{"formula": "TiVSnC", "sg": "P-3m1, No. 164", "xc": "r2SCAN+rVV10", "total magnetic moment per atom [μ_B/atom]": 0.00}
{"formula": "Nb2N3", "sg": "Pnma, No. 62", "xc": "r2SCAN", "total magnetic moment per atom [μ_B/atom]": 0.00}
{"formula": "Sr2TmTaO6", "sg": "Imm2, No. 44", "xc": "r2SCAN", "remark": "4f moments left out", "total magnetic moment per atom [μ_B/atom]": 0.00}
{"formula": "Hf4CoGa", "sg": "P4/mcc", "xc": "r2SCAN", "total magnetic moment per atom [μ_B/atom]": 0.00}
{"formula": "Y2Ni2In", "sg": "P4/mbm", "xc": "r2SCAN", "total magnetic moment per atom [μ_B/atom]": 0.00}
{"formula": "MgSn2O5", "sg": "Cmcm, No. 63", "xc": "r2SCAN", "total magnetic moment per atom [μ_B/atom]": 0.00}
{"formula": "AgCdGaTe3", "sg": "I-42d, No. 122", "xc": "r2SCAN+rVV10", "total magnetic moment per atom [μ_B/atom]": 0.00}
{"formula": "rhombohedral dysprosium oxyfluoride", "xc": "HSE06+D3", "remark": "4f moments left out", "total magnetic moment per atom [μ_B/atom]": 0.00}
{"formula": "NiAs-type manganese selenide", "sg": "P6_3/mmc, No. 194", "xc": "r2SCAN", "total magnetic moment per atom [μ_B/atom]": 0.00}
{"formula": "HgP2", "sg": "P6_3/mmc, No. 194", "xc": "optB86b-vdW", "total magnetic moment per atom [μ_B/atom]": 0.00}
{"formula": "Sr3Bi2Nb3O14", "sg": "P-1, No. 2", "xc": "r2SCAN", "remark": "the magnetic order is undecided", "total magnetic moment per atom [μ_B/atom]": 0.05}
{"formula": "Ga2SnTe", "sg": "I-42d, No. 122", "xc": "HSEsol", "total magnetic moment per atom [μ_B/atom]": 0.00}
{"formula": "CuBS2", "sg": "I-42d, No. 122", "xc": "HSE06", "total magnetic moment per atom [μ_B/atom]": 0.00}
{"formula": "BaMn3Ti18O38", "sg": "R-3", "xc": "r2SCAN+U", "remark": "the magnetic order is undecided", "total magnetic moment per atom [μ_B/atom]": 0.18}
{"formula": "kesterite copper zinc germanium sulfide", "xc": "HSE06", "total magnetic moment per atom [μ_B/atom]": 0.00}
{"formula": "Gd5Te7", "sg": "C2/m, No. 12", "xc": "r2SCAN", "remark": "the magnetic order is undecided", "total magnetic moment per atom [μ_B/atom]": 0.59}
{"formula": "CaFe2O4-type BaDy2S4", "xc": "HSE06", "remark": "4f moments left out", "total magnetic moment per atom [μ_B/atom]": 0.00}
{"formula": "γ-cobalt metavanadate", "xc": "r2SCAN+U", "remark": "the magnetic order is undecided", "total magnetic moment per atom [μ_B/atom]": 0.33, "measured": "saturation moment per atom 0.3556 μB (single crystal, in a saturating field, magnetisation)"}
{"formula": "Nd3BiO4Cl4", "sg": "Pmm2, No. 25", "xc": "HSE06", "remark": "4f moments left out", "total magnetic moment per atom [μ_B/atom]": 0.00}
{"formula": "InAsSe3", "sg": "Cmc2_1, No. 36", "xc": "r2SCAN+rVV10", "total magnetic moment per atom [μ_B/atom]": 0.00}
{"formula": "double perovskite barium lutetium tantalate", "xc": "r2SCAN", "total magnetic moment per atom [μ_B/atom]": 0.00}
{"formula": "Ca2YIr4Ge4", "sg": "I-42m, No. 121", "xc": "r2SCAN", "total magnetic moment per atom [μ_B/atom]": 0.00}
{"formula": "Na2CdSnS4", "sg": "I-4, No. 82", "xc": "HSEsol", "total magnetic moment per atom [μ_B/atom]": 0.00}
{"formula": "Bi8Se3", "sg": "R-3m", "xc": "optB86b-vdW", "total magnetic moment per atom [μ_B/atom]": 0.00}